{"compound": "copper mercury indium telluride (CuHg2InTe4)", "space_group": "No. 8", "method": "N12", "remark": "without LO-TO splitting", "highest optical phonon frequency at Γ [cm⁻¹]": 163}
{"compound": "YCu2Al3 intermetallic", "space_group": "No. 191", "method": "DFT (PBEsol)", "remark": "without LO-TO splitting", "highest optical phonon frequency at Γ [cm⁻¹]": 472}
{"compound": "Sr2MoWO6", "space_group": "P-1", "method": "DFT (PBEsol)", "remark": "without LO-TO splitting", "highest optical phonon frequency at Γ [cm⁻¹]": 741}
{"compound": "chalcopyrite silver gallium sulfide", "space_group": "No. 122", "method": "PET-OMat-S (machine-learned potential)", "remark": "without LO-TO splitting", "highest optical phonon frequency at Γ [cm⁻¹]": 333, "experiment": "highest zone-centre phonon = 368 cm⁻¹ (a transverse E mode)"}
{"compound": "HgCu4 intermetallic", "space_group": "No. 87", "system": "uniaxial strain ∥ [110]: -1%", "method": "DFT (PBEsol)", "remark": "without LO-TO splitting", "highest optical phonon frequency at Γ [cm⁻¹]": 205}
{"compound": "CoNiCu intermetallic", "space_group": "No. 44", "method": "r2SCAN meta-GGA", "remark": "without LO-TO splitting", "highest optical phonon frequency at Γ [cm⁻¹]": 265}
{"compound": "NdNi4Ag intermetallic", "space_group": "No. 216", "method": "DFT (PBEsol)", "remark": "without LO-TO splitting", "highest optical phonon frequency at Γ [cm⁻¹]": 314}
{"compound": "Pb2CaBiBr2Cl", "space_group": "P4/mmm", "method": "HISS", "remark": "without LO-TO splitting", "highest optical phonon frequency at Γ [cm⁻¹]": 198}
{"compound": "InAl5AsSb5", "space_group": "P3m1", "system": "at 3 GPa", "method": "HSE06 hybrid DFT", "remark": "without LO-TO splitting", "highest optical phonon frequency at Γ [cm⁻¹]": 382}
{"compound": "cesium sodium indium iodide (Cs2NaInI4)", "space_group": "No. 10", "method": "PET-OMat-S+D3(BJ) (machine-learned potential)", "remark": "without LO-TO splitting", "highest optical phonon frequency at Γ [cm⁻¹]": 110}
{"compound": "Zn2HgSTe2", "space_group": "Imm2", "method": "r2SCAN meta-GGA", "remark": "without LO-TO splitting", "highest optical phonon frequency at Γ [cm⁻¹]": 246}
{"compound": "sodium rhodium bromide (NaRhBr6)", "space_group": "No. 148", "method": "WC", "remark": "without LO-TO splitting", "highest optical phonon frequency at Γ [cm⁻¹]": 239}
{"compound": "Li3NbS3Te", "space_group": "R3m", "system": "-1% biaxial strain in the (0001) plane", "method": "DFT (PBEsol)", "remark": "without LO-TO splitting", "highest optical phonon frequency at Γ [cm⁻¹]": 476}
{"compound": "ordered CdS0.75Se0.25", "space_group": "No. 139", "method": "PET-MAD-S 1.6 (machine-learned potential)", "remark": "without LO-TO splitting", "highest optical phonon frequency at Γ [cm⁻¹]": 260}
{"compound": "WAu4", "space_group": "R-3m", "method": "r2SCAN meta-GGA", "remark": "without LO-TO splitting", "highest optical phonon frequency at Γ [cm⁻¹]": 165}
{"compound": "TlGaSSe", "space_group": "No. 186", "system": "+1.2% biaxial strain parallel to (0001)", "method": "PET-MAD-S 1.6+D3(BJ) (machine-learned potential)", "remark": "without LO-TO splitting", "highest optical phonon frequency at Γ [cm⁻¹]": 283}
{"compound": "ordered Ga0.5Al0.5P0.5Sb0.5", "space_group": "No. 115", "system": "at 4.5 GPa", "method": "r2SCAN meta-GGA", "remark": "without LO-TO splitting", "highest optical phonon frequency at Γ [cm⁻¹]": 427}
{"compound": "SnSi5", "space_group": "I-4m2", "method": "r2SCAN meta-GGA", "remark": "without LO-TO splitting", "highest optical phonon frequency at Γ [cm⁻¹]": 482}
{"compound": "MnGa2Se4 (manganese gallium selenide)", "space_group": "No. 82", "system": "-2.4% biaxial strain parallel to (001)", "method": "HSE06 hybrid DFT", "remark": "without LO-TO splitting", "highest optical phonon frequency at Γ [cm⁻¹]": 257, "experiment": "unstrained MnGa2Se4 (I-4): highest zone-centre phonon = 255.3 cm⁻¹ (single crystal, 295 K, polarised Raman)"}
{"compound": "WAl5 intermetallic", "space_group": "No. 155", "method": "DFT (PBEsol)", "remark": "without LO-TO splitting", "highest optical phonon frequency at Γ [cm⁻¹]": 405}
{"compound": "MgLaScIn intermetallic", "space_group": "No. 216", "method": "AM05", "remark": "without LO-TO splitting", "highest optical phonon frequency at Γ [cm⁻¹]": 216}
{"compound": "sodium silver bromide (NaAg4Br5)", "space_group": "No. 139", "system": "+1.6% biaxial strain parallel to (001)", "method": "MACE-MPA-0 (machine-learned potential)", "remark": "without LO-TO splitting", "highest optical phonon frequency at Γ [cm⁻¹]": 149}
{"compound": "magnesium gallium phosphide (MgGaP)", "space_group": "No. 129", "method": "DFT-LDA", "remark": "without LO-TO splitting", "highest optical phonon frequency at Γ [cm⁻¹]": 357}
{"compound": "lanthanum phosphide (La2P)", "space_group": "No. 58", "method": "HSE12s", "remark": "without LO-TO splitting", "highest optical phonon frequency at Γ [cm⁻¹]": 272}